First-principles data

Calculations on Rb2CuRhBr6 (I4/m) with HSEsol yield a volume of 27.1 Å³/atom. Calculations on Ca2PbO4 (Pbam) with r²SCAN+rVV10 yield a volume of 13.7 Å³/atom. As measured, it has a volume of 13.73 Å³/atom (diffraction). With r²SCAN+rVV10, we obtain for LiSrVO4 (P21) a volume of 13.3 Å³/atom. Calculations on MnFeCrTcO6 (R3) with r²SCAN+U yield a volume of 10.6 Å³/atom.